First-principles data

Compound; Space group; Case; Theory; Calculated min. direct gap [eV]; lab value
In4PAs2Sb; P-42m; -; HSE06; 0.294; -
In2SnF4; I4/mmm; -; HSE06; 2.792; -
Ag2CdSiS2Se2; Fmm2, #42; -; DD-RSH-CAM+SOC; 2.091; -
PbO; Imm2, #44; (001) plane strained biaxially by +1.6%; PBEsol+D3(BJ); 1.466; unstrained PbO (P4/nmm): smallest direct gap = 2.84 eV (300 K, optical absorption)